Calculated properties

1. zinc-blende cadmium(II) sulfide (space group F-43m): PBEsol volume per atom 24.7 Å³ per atom [measured: volume 24.81 Å³/atom (diffraction)]
2. vanadium disulfide (space group R-3m): r2SCAN+rVV10 N(E) within ~0.2 eV of E<sub>F</sub> 0.317 states/eV per atom, mean magnitude of the group velocity on the Fermi surface 1.815 10⁵ m/s, spin polarization near the Fermi level 48.45 %, maximum site-projected spin moment 1.106 μ_B